DFT results

Formula  Symmetry  System  Theory  Remark  Result  experiment
Rb4KH5  R-3m  -3% biaxial strain in the (0001) plane  DFT (r2SCAN)  -  ε_⊥ (normal to the (0001) plane) 1.867 %  -
normal spinel Mg₂TiO₄  Fd-3m, no. 227  -  DFT-PBEsol  without LO-TO splitting  highest optical phonon frequency at Γ 763 cm⁻¹  Mg2TiO4 (alloy, Fd-3m): highest zone-centre phonon = 728 cm⁻¹ (Raman spectroscopy)
orthorhombic Ru₂PtAl₃  Cmmm, no. 65  -  WC  -  electronic DOS in a window of about ±0.2 eV centered on the Fermi energy 0.262 states/eV per atom  -
ScAg5  P4/mmm  -  vdW-DF2  -  V/N 20.5 Å3/atom  -
orthorhombic HfCo₅  Cmmm, no. 65  -  revTPSS  doubtful: it includes the strain energy of another functional's geometry  formation energy per atom -0.11 eV atom⁻¹  -
rhombohedral V₆WO₁₂  R-3, no. 148  -  PBEsol+DMFT  -  maximum PM-phase persistent d-shell moment 1.941 Bohr magnetons; max. instantaneous d moment 2.152 Bohr magnetons  -
3R-WS₂  R3m, no. 160  +4.5% [1-100]/[11-20] shear strain  rev-vdW-DF2  doubtful: two programs disagree under rev-vdW-DF2  lattice contribution to the c-axis thermal conductivity at 300 K 3.036 W m⁻¹ K⁻¹  unstrained WS2 (P63/mmc): thermal conductivity = 1.7 W/(m K) (along c, 295 K)
tetragonal LaSr₂Ca₃  P4/mmm, no. 123  -  DFT-PBEsol  without LO-TO splitting  highest optical phonon frequency at Γ 147 cm⁻¹  -
monoclinic Y₆AsPS₄  C2/m, no. 12  -  optPBE-vdW  -  electronic DOS in a window of about ±0.4 eV centered on the Fermi energy 0.390 states/eV per atom; ΔH_mix relative to Y₃AsS₂ (P-3m1) and Y₃PS₂ (P-3m1) 1.054 meV atom⁻¹  -
cubic Zn₄S₃O  P-43m, no. 215  -  PET-OMAD-S (machine-learned potential)  -  V/N 17.1 Å3/atom  -
GeO2  Pa-3  -  MACE-MPA-0 (machine-learned potential)  -  V/N 9.0 Å3/atom  GeO2 (P42/mnm): volume = 9.22 Å³/atom (diffraction)
orthorhombic Pb₄Se₂STe  Cmmm, no. 65  -  MACE-MPA-0 (machine-learned potential)  -  Debye temperature (elastic) 177.4 K  -
cubic MgLu₃O  Pm-3m, no. 221  -  PET-OMAD-S (machine-learned potential)  without LO-TO splitting  highest optical phonon frequency at Γ 359 cm⁻¹  -
rhombohedral Sc₂PbSb  R-3m, no. 166  -  DFT (LDA)  -  computed electronic band gap 0.00 eV  -
cubic Li₃PSe₄  P-43m, no. 215  in the Li₃PS₄ lattice  revTPSS  -  computed electronic band gap 2.00 eV  -
K3Sc3Se2STe3  Cm  +1.6% uniaxial strain along [100]  PET-OMat-S (machine-learned potential)  -  V/N 29.3 Å3/atom  -
Y2Ag2Te  P-6m2  -  DFT-PBEsol  -  V/N 25.5 Å3/atom  -
SrZn2GaSn  Imm2  -  optB88-vdW  -  electronic DOS in a window of about ±0.2 eV centered on the Fermi energy 0.278 states/eV per atom  -
TaAu5  Amm2  -  hybrid DFT (HSE06)  -  V/N 17.3 Å3/atom  -
tetragonal LaAuAl₆  P4/mmm, no. 123  -  hybrid DFT (HSE06)  doubtful: it includes the strain energy of another functional's geometry  formation energy per atom -0.44 eV atom⁻¹  -
rhombohedral MgPb₃SnTe₅  R3m, no. 160  -  rev-vdW-DF2  -  harmonic mean of the directional hole effective masses 0.127 m_e  -
hexagonal KNbTe₂  P-6m2, no. 187  -  PET-OMat-S (machine-learned potential)  -  compression modulus 45 GPa  -
trigonal Ga₃AlPAs₃  P3m1, no. 156  (0001) plane strained biaxially by +2%  DFT-PBEsol  without LO-TO splitting  highest optical phonon frequency at Γ 366 cm⁻¹  -
tetragonal Au₅InP  P4/mmm, no. 123  -  DFT-PBEsol  -  V/N 17.9 Å3/atom  -
InBiO4  Cmcm  -  hybrid DFT (HSE06)  -  formation energy per atom -0.89 eV atom⁻¹  -
Hg2Zn2Se3Te  R3m  -  PET-OMAD-S (machine-learned potential)  -  G_H 18.14 GPa; Hill-averaged Young's modulus 48.76 GPa; c11 79.87 GPa; c12 38.27 GPa; c13 35.12 GPa; c33 91.65 GPa  -
T′-phase La₂CuO₄  -  (110) plane strained biaxially by +1%  PET-MAD-S 1.6 (machine-learned potential)  -  minimum optical phonon frequency ω_min at the Γ point (imaginary modes negative) 114.9 cm⁻¹  -
orthorhombic Cd₂HgZnSTe₃  Amm2, no. 38  -  PET-OMat-S (machine-learned potential)  without LO-TO splitting  highest optical phonon frequency at Γ 223 cm⁻¹  -
monoclinic Zr₄CO  P2/m, no. 10  -  DFT-PBEsol  -  compression modulus 146 GPa  -
trigonal ordered Sc₀.₅Ga₀.₅N  P3m1, no. 156  ε = -4.5% along [1-100], all other strain components zero  GLLB-SC  -  computed minimum direct energy gap 4.008 eV  -
rhombohedral Cd₂Zn₅STe₆  R3m, no. 160  -  DFT-PBEsol  -  a-axis lattice constant 4.299 Å; c 74.27 Å; ρ 5.654 g/cm³; mean NN distance 2.599 Å  -
BeMg3SeTe3  P3m1  -  DFT (r2SCAN)  -  V/N 29.0 Å3/atom  -